First-principles data

1. HgAuSrNaAs2 (space group Pmma): r2SCAN+rVV10 V/N 24.5 Å³/atom
2. BaFe2TeO6 (space group Cmc21): DFT (r2SCAN) V/N 13.2 Å³/atom
3. Co-Ni-Cu compound Co3Ni3Cu (space group R-3m): DFT (r2SCAN) V/N 10.7 Å³/atom
4. WAsO4 (space group P21): r2SCAN+rVV10 V/N 14.3 Å³/atom
5. Mn4O8H3 (space group P1): r2SCAN+U V/N 8.5 Å³/atom
6. platinum titanium fluoride PtTiF7 (space group P-1): r2SCAN+rVV10 V/N 13.8 Å³/atom
7. chalcopyrite zinc tin diarsenide: r2SCAN+rVV10 V/N 25.0 Å³/atom [observed: volume 25.04 Å³/atom (diffraction)]
8. TiWO5 (space group P-1), no spin: r2SCAN+rVV10 V/N 11.3 Å³/atom
9. copper tungsten oxide CuW2O6 (space group P21/c): DFT (r2SCAN) V/N 13.1 Å³/atom
10. chromium monoselenide (CrSe) (space group P42/mmc): DFT (r2SCAN) V/N 23.9 Å³/atom [observed: CrSe (P63/mmc): volume 17.69 Å³/atom (diffraction)]
11. magnesium tin sulfide MgSn24S53 (space group Cm): r2SCAN+rVV10 V/N 24.2 Å³/atom
12. niobium vanadium oxide NbV2O6 (space group C2/m): r2SCAN+U V/N 12.4 Å³/atom
13. zirconium tin silicide Zr6SnSi2 (space group P-62m): DFT (r2SCAN) V/N 21.0 Å³/atom
14. Mo-Ru-Cu compound MoRu2Cu (space group P4/mmm): DFT (r2SCAN) V/N 13.6 Å³/atom
15. Sr2Ag2O3 (space group Fdd2): DFT (r2SCAN) V/N 17.4 Å³/atom
16. cobalt palladium gallium arsenide Co2Pd2GaAs (space group Amm2): DFT (r2SCAN) V/N 13.8 Å³/atom
17. Cs-Na-In-Bi compound Cs2NaInBi2 (space group Ibam): DFT (r2SCAN) V/N 41.9 Å³/atom
18. Co2HfSnO6 (space group R3): r2SCAN+U+rVV10 V/N 11.3 Å³/atom
19. yttrium scandium nitride YSc4N5 (space group C2/m): DFT (r2SCAN) V/N 12.1 Å³/atom
20. Cs2AgBF6 (space group P4/nbm): HSEsol V/N 18.8 Å³/atom
21. Mn3FeV2F12 (space group Cmm2): r2SCAN+U V/N 12.8 Å³/atom
22. copper tungsten fluoride CuWF8 (space group P21): r2SCAN+rVV10 V/N 13.3 Å³/atom
23. Sr-La-Al compound SrLaAl (space group Pnma): DFT (r2SCAN) V/N 33.0 Å³/atom
24. PtNiGeO5 (space group P21/c): r2SCAN+U V/N 10.0 Å³/atom
25. manganese ruthenium hydride Mn3RuH (space group P4/mmm): DFT (r2SCAN) V/N 11.5 Å³/atom
26. Cr2InSi (space group P-1): DFT (r2SCAN) V/N 15.8 Å³/atom
27. cesium iron molybdenum oxide CsFeMoO5 (space group P31): DFT (r2SCAN) V/N 21.3 Å³/atom
28. thorium nickel carbide Th2NiC2 (space group I4/mmm): DFT (r2SCAN) V/N 17.5 Å³/atom
29. barium calcium oxide BaCa2O3 (space group P-3m1): DFT (r2SCAN) V/N 16.1 Å³/atom
30. chromium gallium silicide Cr2Ga3Si (space group P2): DFT (r2SCAN) V/N 15.6 Å³/atom
31. aluminum tantalum niobium oxide Al4TaNb3O16 (space group P2): DFT (r2SCAN) V/N 10.0 Å³/atom
32. indium tantalum nitride InTaN (space group Cmc21): DFT (r2SCAN) V/N 16.1 Å³/atom